First-principles data

With DFT (PBEsol), we obtain for SrAl4 (I4/mmm) an average volume per atom of 21.8 Å³/atom. Calculations on SrNi2As2 (I4/mmm, No. 139) with DFT (PBEsol) yield an average volume per atom of 17.5 Å³/atom. Calculations on CrF3 (R-3c) (spins ferromagnetic) with DFT (PBEsol) yield an average volume per atom of 11.5 Å³/atom. Measurements on LaB6 (Pm-3m) find a volume of 10.26 Å³/atom (diffraction). Calculations on LaB6 (Pm-3m, No. 221) with SevenNet-l3i5 (machine-learned potential) yield an average volume per atom of 10.3 Å³/atom. Calculations on Sr2HfSnO6 (P4/mmm, No. 123) (under an applied pressure of 5 GPa) with BLYP yield an average volume per atom of 14.0 Å³/atom. With EAM (force field), we obtain for PtCu5 (P2/m, No. 10) an average volume per atom of 11.8 Å³/atom. In experiments on ZnSe (P63mc), the volume is 22.39 Å³/atom (diffraction). Calculations on wurtzite ZnSe with DFT (PBE) yield an average volume per atom of 23.6 Å³/atom. Calculations on NbMo (Cmmm, No. 65) (-3% (001) biaxial strain) with DFT-LDA yield an average volume per atom of 15.5 Å³/atom.